Simulation summary

TaTiSi<sub>2</sub> in R-3m by GGA-PBEsol → mean atomic volume 16.2 Å³/atom
rocksalt ScN, +2% uniaxial strain along [001] by GGA-PBE → mean atomic volume 11.6 Å³/atom [measured: unstrained ScN (Fm-3m): volume = 10.94 Å³/atom (diffraction)]
AlH<sub>3</sub> in R-3c by GGA-PBEsol → mean atomic volume 8.0 Å³/atom [measured: AlH3 (Pnnm): volume = 9.52 Å³/atom (293 K, diffraction)]
NiSi<sub>2</sub> in Fm-3m by GGA-PBE → mean atomic volume 13.5 Å³/atom [measured: volume = 13.17 Å³/atom (diffraction)]